crystal; symmetry; system; theory; remark; result; experimental value
anatase-type ZrO2; I41/amd; -; GGA-PBEsol; -; calculated direct band gap 4.118 eV; ZrO2 (monoclinic, P21/c): smallest direct gap 5.3 eV (electron energy loss spectroscopy)
rock-salt ILi (110); -; d_slab = 6.4 Å; HSE06@PBE; -; E_vac − E_CBM 2.09 eV; ILi (Fm-3m): electron affinity 1.4 eV
3R-NbS2; R3m, no. 160; 2D slab, 4L; LDA; -; density of electronic states g(E) within roughly 0.2 eV on either side of the Fermi level 0.923 states/eV per atom; -
Bi3SSb3Se3Te5; -; 2D slab; GGA-PBEsol; doubtful: the cell and its end members may not have kept one structure; enthalpy of mixing from the two-dimensional end members BiSbSeTe2 and BiSbSeS2 of the same structure type -1.861 meV per atom; -
alpha-NiS (11-20); P63/mmc, no. 194; d_slab = 6.8 Å; SevenNet-l3i5 (machine-learned potential); -; surface formation energy -0.15 J/m^2; -
GeSiTi2; P2/m, no. 10; zinc atom occupying a germanium lattice site, ε_biaxial = +1.5%, strain plane (001) in the ordered-cell basis, doping level 1/6; r²SCAN; doubtful: it includes the strain energy of another functional's geometry; ΔE_sub 0.16 eV; -
AlIn3P4 (aluminum indium phosphide); P-43m, no. 215; -; MACE-MPA-0 (machine-learned potential); -; excess enthalpy over a mechanical mixture of F-43m InP and F-43m AlP 4.987 meV per atom; -
Hf2TiN3; I4/mmm; -; GGA-PBE; -; calculated band-gap energy 0.00 eV; -
beta-Si3N4; P63/m; neutral Si vacancy, 28-atom cell, N-rich; PET-OMat-S+D3(BJ) (machine-learned potential); -; E_f 8.65 eV; -
2H-AlN (11-20); -; d_slab = 7.8 Å; GGA-PBEsol; -; ionization energy 5.72 eV; AlN (P63mc): ionisation energy 9.5 eV (air-exposed epitaxial film, unchanged after sputter and anneal, synchrotron ARUPS)
chalcopyrite As2MgSi; I-42d, no. 122; neutral silicon-on-magnesium antisite, 32 atoms/cell; r²SCAN; -; "average outward displacement of the defect's nearest neighbors -0.146 angstrom; maximum host-atom displacement 0.149 angstrom"; -
AgGeLa3S7; P63, no. 173; -; GGA-PBEsol; -; volume 22.3 Å^3/atom; -
Sb2S3; R-3m; sheet, 3 layers; PBE+D3(BJ); -; "average distance from each atom to its closest neighbor 2.705 angstrom; thickness d from the bottommost to the topmost atom 24.66 angstrom; average interlayer spacing 9.085 angstrom"; -
BaCu2As2 (barium copper arsenide); I4/mmm, no. 139; aluminum atom occupying a copper lattice site, 1 out of 10; GGA-PBEsol; -; "lattice parameter along the a axis 4.129 angstrom; lattice constant c 11.87 angstrom; mean dopant–neighbour distance over the 4 closest atoms 2.494 angstrom; change in cell volume per atom 2.013 %"; -
Al10As4PSb5; P1, no. 1; neutral phosphorus-on-arsenic antisite (site 4 of 4), 40 atoms/cell; GGA-PBEsol; -; "average outward displacement of the defect's nearest neighbors -0.068 angstrom; maximum host-atom displacement 0.072 angstrom"; -
TiAlO3 (titanium aluminum oxide); R3c, no. 161; -; SCAN; -; "density of electronic states g(E) within roughly 0.4 eV on either side of the Fermi level 0.474 states/eV per atom; spin polarization near E_F 99.78 %; largest atomic spin magnetic moment 0.900 μ_B"; -
GaIn3SSe3; P3m1, no. 156; arsenic atom occupying a sulfur lattice site, 1 out of 4; PBE+D3(BJ); -; ΔE_sub 1.78 eV; -
TaNb3C3 (tantalum niobium carbide); R3m, no. 160; vanadium atom occupying a tantalum lattice site, 1 out of 4; r²SCAN; -; ΔE_sub 0.41 eV; -
BaCu2O2 (barium copper oxide); I41/amd, no. 141; -; SevenNet-0 (machine-learned potential); -; ΔE_f -1.38 eV atom⁻¹; -
Mg3Zn5S8 (magnesium zinc sulfide); Pm, no. 6; cadmium atom occupying a zinc lattice site (site 5 of 5), 1 out of 10; LDA; -; "calculated widest gap in the density of states around E_F 2.109 eV; calculated highest occupied to lowest unoccupied eigenvalue gap 2.109 eV"; -
GeSe2; I-42d; (110) surface, 10.7 Å film; HSE; -; calculated direct band gap 2.340 eV; bulk GeSe2 (P21/c): band gap 2.5 eV (crystalline)
HfSnSe4 (hafnium tin selenide); P2/m, no. 10; 2D slab, 1 monolayer; r²SCAN+D3(BJ); -; density of electronic states g(E) within roughly 0.2 eV on either side of the Fermi level 0.147 states/eV per atom; -
B27 SiTi; -; neutral vacant titanium site, 32-site supercell, μ_Si at the Si-rich limit; LDA; doubtful: it includes the strain energy of another functional's geometry; E_f 1.96 eV; -
half-Heusler NiSnTi; -; lanthanum atom occupying a titanium lattice site, 1 out of 8; GGA-PBE; doubtful: the moment doesn't fit the electron count, so bands are partly filled on this k-mesh; "total magnetic moment per cell 0.761 μ_B; largest atomic spin magnetic moment 0.093 μ_B"; -